- orthorhombic SmZn$_{3}$ (Cmcm): PBE (remark: 4f moments left out) total magnetic moment per atom 0.0 μB per atom
- orthorhombic Ba$_{4}$In$_{2}$Ti$_{2}$O$_{11}$ (Fmm2): HSE06 total magnetic moment per atom 0.0 μB per atom
- NaB3O5 (P1): r²SCAN total magnetic moment per atom 0.0 μB per atom
- tetragonal CrCo$_{5}$Ge$_{2}$ (P4/mmm): PBE total magnetic moment per atom 1.0 μB per atom
- Ca3WO6 (P21/c): r²SCAN total magnetic moment per atom 0.0 μB per atom
- trigonal LaGeAsO$_{6}$ (P312): r²SCAN total magnetic moment per atom 0.0 μB per atom
- hexagonal LaHI$_{2}$ (P6$_{3}$/mmc): r2SCAN+rVV10 total magnetic moment per atom 0.0 μB per atom
- tetragonal BaAg$_{2}$SnS$_{4}$ (I$\bar{4}$2m): HSE06 total magnetic moment per atom 0.0 μB per atom
- trigonal palladium metaarsenate (P$\bar{3}$1m): r2SCANh total magnetic moment per atom 0.0 μB per atom
- orthorhombic Gd$_{3}$Cu$_{4}$Ge$_{4}$ (Immm): r²SCAN (remark: the magnetic order is undecided) total magnetic moment per atom 0.0 μB per atom
- tetragonal silicon disulfide (I4/mcm): r2SCAN0 total magnetic moment per atom 0.0 μB per atom
- cubic ordered Cs$_{0.75}$Rb$_{0.25}$I (Im$\bar{3}$m): r²SCAN total magnetic moment per atom 0.0 μB per atom
- orthorhombic AlNb$_{2}$O$_{6}$ (Cmmm): r2SCAN+D4 total magnetic moment per atom 0.0 μB per atom
- rock-salt zinc telluride: PBE total magnetic moment per atom 0.0 μB per atom
- tetragonal BiCdO$_{2}$I (I4mm): r²SCAN total magnetic moment per atom 0.0 μB per atom
- O3-type sodium ferrite: r2SCAN+U total magnetic moment per atom 0.0 μB per atom; vs measured: saturation moment per atom = 1.25 μB (in a saturating field, pulsed-field magnetization to 25 T)
- monoclinic Au$_{2}$AsPO$_{6}$ (Cm): HSE06 total magnetic moment per atom 0.0 μB per atom
- rhombohedral Ti$_{2}$Cu$_{4}$Zn (R$\bar{3}$m): r²SCAN total magnetic moment per atom 0.0 μB per atom
- hexagonal HfOBr$_{2}$ (P6$_{3}$/mmc): r2SCAN+rVV10 total magnetic moment per atom 0.0 μB per atom
- Na2MgMn3Cl11 (Cm): r2SCAN+U (remark: the magnetic order is undecided) total magnetic moment per atom 0.8 μB per atom
- orthorhombic NbNiB (Cmcm): PBE total magnetic moment per atom 0.0 μB per atom
- tetragonal YCoC (P4$_{2}$/mmc): PBEsol (remark: the magnetic order is undecided) total magnetic moment per atom 0.1 μB per atom
- orthorhombic Mg$_{2}$SiSe$_{4}$ (Pna2$_{1}$): r²SCAN total magnetic moment per atom 0.0 μB per atom
- Cs2PtSb2 (Cmmm): r²SCAN (remark: the magnetic order is undecided) total magnetic moment per atom 0.0 μB per atom